Computed values

At the r2SCAN+rVV10 level, copper substituting for iron in orthorhombic SrFe<sub>2</sub>In<sub>3</sub> (Cmcm, no. 63) (1 out of 8) (remark: not the ground state) shows a substitution energy of -0.59 eV.
According to DFT-r2SCAN, the (100) surface of MgSnFeF6 (C2) (7.9 Å film) has an ionization energy of 4.20 eV.
According to N12, tetragonal Sr<sub>2</sub>Au<sub>4</sub>ZnSi<sub>3</sub> (P-4m2, no. 115) has a density of states within about 0.4 eV of the Fermi level of 0.389 states/eV per atom.
At the GW (G0W0@HSE06) level, thallium substituting for silicon (site 1 of 2) in β-B<sub>3</sub>Si (1 out of 16) (remark: doubtful) shows a calculated widest gap near the Fermi level of 0.859 eV. As measured, undoped B3Si (Imma) has a band gap of 2.0 eV (diffuse reflectance).
At the r2SCAN+D4 level, a neutral silver-on-calcium antisite defect in tetragonal Sr<sub>2</sub>CaAg<sub>2</sub> (P4/mbm, no. 127) (supercell size: 30 atoms) shows a density of states within about 0.4 eV of the Fermi level of 0.627 states/eV per atom.
According to HSE12, a neutral Cl vacancy (site 3 of 3) in a sheet of Nb3TeCl7 (33-atom cell) (remark: doubtful) has an ionization energy of 5.79 eV.
According to r2SCAN+rVV10, the (101) surface of tetragonal Nb<sub>5</sub>Cr<sub>4</sub>Fe (P4/mmm, no. 123) (12.0 Å thick film) has a work function of 3.98 eV.
According to BEEF-vdW, phosphorus substituting for nitrogen (4-fold site) in tetragonal Hf<sub>4</sub>N<sub>5</sub> (I4/m, no. 87) (1 out of 20) (remark: doubtful: it includes the strain energy of another functional's geometry) has a substitution energy of 2.25 eV.